Calculated properties

a LaMnSi(101) slab (Pnma) was studied in RPBE (remark: on (101), next to La and Mn), where its dissociative adsorption barrier of gas-phase N2 (RPBE) equals 0.25 eV. BiCu3Al4O12 (Im-3) was studied in r²SCAN, where its modulus of rigidity (G) equals 144 GPa and its modulus of elasticity in tension equals 357 GPa. Within r²SCAN, a helium interstitial defect in NZn3Zr3 (Fd-3m) is found to have an E_b of one added He atom of -2.72 eV, an excess volume of the cell with one added He atom over the pristine cell of 3.0 Å³ and a total magnetic moment of the cell with one extra He atom relative to the pristine cell of 0.00 Bohr magnetons. Gd2Cr3O12 (Pba2) was studied in r²SCAN, where its modulus of rigidity (G) equals 29 GPa and its modulus of elasticity in tension equals 71 GPa. a uranium(IV) phosphite(0001) slab (P-3m1) was studied in r2SCAN+rVV10, where its VBM depth below vacuum equals 4.3 eV. Within HSE06, Cs2Rb2BaSrTh2O8 (P2) is found to have a computed band gap of 4.4 eV. Li12N39Zr26 (P-3) was studied in r²SCAN, where its total magnetic moment per atom equals 0.0 μB/atom. Within RPA on RPBE's orbitals, for r2SCAN+rVV10's lowest face, silver aluminium sulfide (P-4m2) is found to have a surface formation energy calculated within the random-phase approximation (RPA) of 0.62 J m⁻². O48PdSi16Ti7 (P2) was studied in r2SCANh, where its total magnetic moment per atom equals 0.0 μB/atom. HfN3Sc4 (P6_3/mmc) was studied in r²SCAN, where its bulk elastic modulus equals 139 GPa. Within the study of adsorption in the RPA (on RPBE's orbitals and structures), a MgPbRh2(001) slab (Pmma) (sites: 2) is found to have a RPA site-preference energy of CO (top minus best other site) of -0.45 eV. Gd3NO5Zr (Cmc2_1) was studied in HSE06, where its computed band gap equals 4.5 eV. ordered SnSe0.5S0.5 (Cm) was studied in optB86b-vdW, where its total magnetic moment per atom equals 0.0 μB/atom. NO2SmTi (Pmn2_1) was studied in r²SCAN, where its bulk elastic modulus equals 196 GPa. Within HSE06+D3, calcium telluride (P6_3/mmc) is found to have a computed smallest valence-to-conduction band separation at the same k-point of 3.25 eV, a computed band gap including spin-orbit coupling of 2.57 eV, a density of 3.69 g/cm³ and a decomposition energy ΔE_d (compound minus competing phases) of 241 meV/atom. Experiment gives CaTe (B1, Fm-3m) a density of 4.33 g/cm³. Experiment gives CaTe (Fm-3m) an optical gap of 4.1 eV. Within HSE06, ZnSnN2 (P3m1) is found to have a total magnetic moment per atom of 0.0 μB/atom. Within r2SCANh, antiperovskite Mg3AsN (Pm-3m) is found to have a computed smallest valence-to-conduction band separation at the same k-point of 2.54 eV, a computed band gap including spin-orbit coupling of 2.47 eV, a density of 3.64 g/cm³ and a decomposition energy ΔE_d (compound minus competing phases) of -38 meV/atom. Within r²SCAN, AlCo3Fe2 (P-3m1) is found to have a maximum magnetic moment on an individual atom of 3.00 Bohr magnetons, a μ_0M of 1.70 T, an absolute value of the spin polarization at E_F of 100 % and an energy change from FM to the most stable non-FM ordering of 141.1 meV per magnetic atom. a HfNi2Zr2(201) slab (P4/mbm) (non-spin-polarized) was studied in r²SCAN, where its surface energy equals 1.8 J m⁻². Within r²SCAN, Au2N2Ti3 (R-3m) is found to have a bulk elastic modulus of 192 GPa. Within r²SCAN, Cs5BaPd9Se12 (Cmme) is found to have a V/N of 29 A^3/atom. FeNi2Te (I4/mmm) was studied in r²SCAN, where its bulk elastic modulus equals 34 GPa. Zn3InAl5Se12 (C2) was studied in r2SCAN+rVV10, where its modulus of rigidity (G) equals 26 GPa and its modulus of elasticity in tension equals 66 GPa. In31MoS8Se40 (P1) was studied in r2SCAN+rVV10, where its modulus of rigidity (G) equals 19 GPa and its modulus of elasticity in tension equals 48 GPa.